Formula, Space group, System, Method, Remark, V/N [A^3/atom], experimental value
C1 Nb2 Si1, Pmmn, P = 3 GPa, PBE, -, 14.0, -
Be2Sc intermetallic, Fd-3m, P = 9 GPa, r2SCAN, -, 11.8, -
RbK2VO4 (rubidium potassium vanadium oxide), P-1, -, PBE+U, -, 19.6, -
wurtzite indium(III) nitride, -, P = 1.5 GPa, PBEsol, -, 15.3, InN (P63mc) at ambient pressure: volume 15.39 Å³/atom (diffraction)
Au5Cu3Sn8 intermetallic, P2/m, under uniaxial strain of +1% in the [001] direction, PBEsol, -, 21.0, -
Cs2V5O13 (cesium vanadium oxide), I4mm, -, PBE+U, -, 19.9, -
AlAgCu2 intermetallic, P2/m, -, PBE, -, 14.3, -
Zr3Sn intermetallic, Fm-3m, under uniaxial strain of +3% in the [111] direction, r2SCAN, -, 22.4, unstrained Zr3Sn (Pm-3n): volume 22.31 Å³/atom (diffraction)
CdZnSi (cadmium zinc silicide), P-6m2, P = 4 GPa, PET-MAD-S 1.6 (machine-learned potential), -, 17.7, -
ordered AlP0.8As0.2, I-4, "(001) biaxial strain, ε = -1%", r2SCAN, -, 20.8, -
TlGaPAs, Pmm2, -1% uniaxial strain along [001], LDA, -, 24.1, -
cubic calcium zirconium oxide, Pm-3m, P = 1.5 GPa, PBEsol, -, 13.6, CaZrO3 (Pm-3m) at ambient pressure: volume 12.99 Å³/atom (diffraction)
B2 N1 P1, R3m, "(0001) biaxial strain, ε = -1.6%", PET-OMAD-S (machine-learned potential), -, 8.4, -
ReMoO6 (rhenium molybdenum oxide), P4/mbm, -, PBEsol, -, 13.4, -
Pb3ZrTi2O9 (lead zirconium titanium oxide), Pmm2, "(001) biaxial strain, ε = -0.5%", PET-MAD-S 1.6 (machine-learned potential), -, 13.5, -
Li4Co3WO8 (lithium cobalt tungsten oxide), R-3m, -, PBE+U, -, 9.7, -
C5 Ge1 Pb4, R3m, -, optB88-vdW, -, 17.6, -
ordered AlAs0.2Sb0.8, P4/mmm, -, PBE, -, 21.9, -
TiWO4 (titanium tungsten oxide), Cmmm, -, PBE, -, 11.0, -
titanium orthosilicate, C2, "(001) biaxial strain, ε = +0.5%", rigid-ion Morse (force field), -, 20.1, -
Fe1 Ge2 Mn1 O6, C2/c, -, PBE+U, -, 12.2, -
Ti4CoAl7, Pmmm, -, PBE, not the ground state, 15.4, -
Fe6 O12 Sb1 Sr4, Fmm2, -, PBE+U, -, 20.8, -
LaCuOSe, P4/nmm, -2% biaxial strain in the (001) plane, PBE, -, 18.0, unstrained LaCuOSe (P4/nmm): volume 18.19 Å³/atom (diffraction)